compound; symmetry; system; theory; average volume per atom [Å3/atom]; measured
Fe₂GeSi; #187; under biaxial strain of +3% in the (0001) plane; PBEsol; 13.7; -
Al₈Co₄Dy; #139; -; PBE; 14.3; -
w-BN; P63mc; -3% uniaxial strain along [0001]; PBEsol+D3(BJ); 5.7; unstrained BN (F-43m): volume = 5.91 Å³/atom (diffraction)
NiTmLi; #189; -; PBE; 17.6; -
Pb₃C₂Ge; #156; at a pressure of 6 GPa; PET-OMAD-S (machine-learned potential); 20.3; -
W3Pt; P2/m; -; PBE; 16.1; -
ZrHfO₄; #65; under uniaxial strain of +0.8% in the [001] direction; PET-OMat-S (machine-learned potential); 12.9; -
Ga4As3P; Cm; -3% biaxial strain in the (001) plane; PBEsol; 21.1; -
LiInO2; I41/amd; -1% uniaxial strain along [001]; PBEsol; 10.8; -
CuCoSi₂; #31; -; PBEsol; 12.2; -
Nb₂TaC₃; #187; -; PBEsol; 12.9; -
SnCu₂O₄; #227; -; PBEsol; 11.3; -